Simulation summary

We ran WC on a Fe₃Ni(010) slab (Cmmm, #65) (5.8-Å-thick slab) and found that its calculated bandgap energy is 0.00 eV. When an YInN₂(11-20) slab (R-3m, #166) (6.9-Å-thick slab) is calculated with HSE06@PBE, the calculated bandgap energy is 1.11 eV. When In₂AlAsSb₂ (P3m1, #156) is calculated with PBEsol, the calculated bandgap energy is 0.00 eV. We ran r2SCAN on Hf₄CN₃ (R-3m, #166) and found that its calculated bandgap energy is 0.00 eV. We ran PBEsol on a SiGeO₄(100) slab (Cmmm, #65) (12.3-Å-thick slab) and found that its calculated bandgap energy is 2.42 eV. We ran GW (G0W0 from PBE) on KNaTaNbO₆ (Pmmm, #47) and found that its calculated bandgap energy is 2.94 eV. We ran LDA on a (100) slab of niobium diarsenide (NbAs₂) (C2/m, #12) (8.1-Å-thick slab) and found that its calculated bandgap energy is 0.00 eV. Experimentally, bulk NbAs2 (C2/m) has a band gap of 0 eV (a metal, no gap). When Cd2SeTe (P3m1) is calculated with HSEsol, the calculated bandgap energy is 1.04 eV. We ran PBEsol on a CdZnO₂(11-20) slab (R3m, #160) (6.7-Å-thick slab) and found that its calculated bandgap energy is 0.88 eV. We ran PBEsol on the (11-20) surface of CuAlTe2 (R-3m) (6.0 Å film) and found that its calculated bandgap energy is 0.00 eV. As measured, bulk CuAlTe2 (I-42d) has a band gap of 2.06 eV. When ScAl₂GaO₆ (Cm, #8) is calculated with HSE03, the calculated bandgap energy is 5.42 eV. When Cd2MgSeTe2 (P3m1) is calculated with HSE06@PBE, the calculated bandgap energy is 1.15 eV. When a wurtzite cadmium telluride(10-10) slab (P6₃mc, #186) (7.9-Å-thick slab) is calculated with HSE03, the calculated bandgap energy is 2.01 eV. In experiments on CdTe (hexagonal, P63mc), the optical gap is 1.41 eV (SILAR-grown polycrystalline film, 272 nm thick, grain size about 22 nm). We ran optB88-vdW on a Lu₂Pd₂In(100) slab (P4/mbm, #127) (3.8-Å-thick slab) and found that its calculated bandgap energy is 0.00 eV. When a rutile germania(101) slab (P4₂/mnm, #136) (7.3-Å-thick slab) is calculated with PBEsol+D3(BJ), the calculated bandgap energy is 1.97 eV. Experimentally, bulk GeO2 (rutile, P42/mnm) has a band gap of 4.68 eV. When minrecordite CaZnC₂O₆ is calculated with r2SCAN, the calculated bandgap energy is 4.80 eV.